Calculated properties

| Compound | Space group | System | Method | Volume [Å³ per atom] | expt. |
|---|---|---|---|---|---|
| CaSi2 | I4/mmm, #139 | - | GGA-PBEsol | 22.1 | CaSi2 (P-3m1): volume 22.25 Å³/atom (diffraction) |
| Zn2SeO | P-4m2 | - | GGA-PBE | 17.2 | - |
| Ta3HfC4 | Pm-3m, #221 | - | GGA-PBEsol | 11.2 | - |
| Si2GeSn | Fmm2, #42 | -1% uniaxial strain parallel to [010] | GFN1-xTB (tight binding) | 25.9 | - |
| zinc blende ZnSe | F-43m, #216 | - | GGA-PBEsol | 22.4 | volume 22.55 Å³/atom (diffraction) |
| MgZnO2 | P-4m2 | -0.8% biaxial strain in the (100) plane | PW91 | 12.2 | - |
| rock salt PbSe | - | - | DFT-LDA | 27.0 | volume 28.45 Å³/atom (120 K, diffraction) |
| B2 LaMg | - | - | r2SCAN meta-GGA | 31.6 | volume 31.29 Å³/atom (diffraction) |
| tetragonal rutile SnO2 | - | - | GGA-PBE | 12.6 | volume 11.91 Å³/atom (diffraction) |
| zinc blende ZnS | F-43m, #216 | +0.8% (001) biaxial strain | SevenNet-l3i5 (machine-learned potential) | 20.4 | unstrained ZnS (F-43m): volume 19.84 Å³/atom (diffraction) |
| Al2InP2As | I-4m2, #119 | - | PET-OMat-S+D3(BJ) (machine-learned potential) | 22.7 | - |
| rock-salt HfN | Fm-3m | +1.6% uniaxial strain along [110] | GGA-PBEsol | 11.5 | unstrained HfN (Fm-3m): volume 11.53 Å³/atom (diffraction) |
| perovskite KMgF3 | Pm-3m | - | GGA-PBEsol | 12.7 | volume 12.70 Å³/atom (diffraction) |
| L21-AlNi2Ti | - | - | DFT-LDA | 12.0 | - |
| SnAuY | P6_3mc, #186 | - | GGA-PBEsol | 22.8 | volume 22.87 Å³/atom (diffraction) |
| TiSiC2 | P-4m2, #115 | - | GGA-PBEsol | 11.6 | - |
| C15 Rh2Sr | - | - | GGA-PBE | 19.6 | - |
| wurtzite GeC | - | +2% (0001) biaxial strain | GGA-PBEsol | 12.4 | - |
| rutile IrO2 | - | - | r2SCAN meta-GGA | 10.8 | volume 10.68 Å³/atom (diffraction) |
| gamma-CuBr | - | - | MACE-MPA-0 (machine-learned potential) | 23.7 | volume 23.09 Å³/atom (diffraction) |
| Al2InN3 | P3m1, #156 | - | PET-OMAD-S (machine-learned potential) | 12.1 | - |
| Ag | Fm-3m | - | DFT-LDA | 16.0 | volume 16.87 Å³/atom (diffraction) |
| wurtzite ZnO | P63mc | -2.4% biaxial strain in the (0001) plane | r2SCAN+rVV10 | 11.5 | unstrained ZnO (P63mc): volume 11.90 Å³/atom (293 K, diffraction) |
| SrMg3O4 | Pm-3m | - | PBEsol+D3(BJ) | 11.7 | - |
| CuMgO2 | P-4m2, #115 | - | GGA-PBEsol | 10.6 | - |
| NaP3 | R-3m, #166 | - | GGA-PBEsol | 30.4 | - |
| RuTaNbC | P-6m2, #187 | - | PET-MAD-S 1.6 (machine-learned potential) | 13.8 | - |
| B1 MgSe | - | at 6 GPa | GGA-PBEsol | 18.7 | - |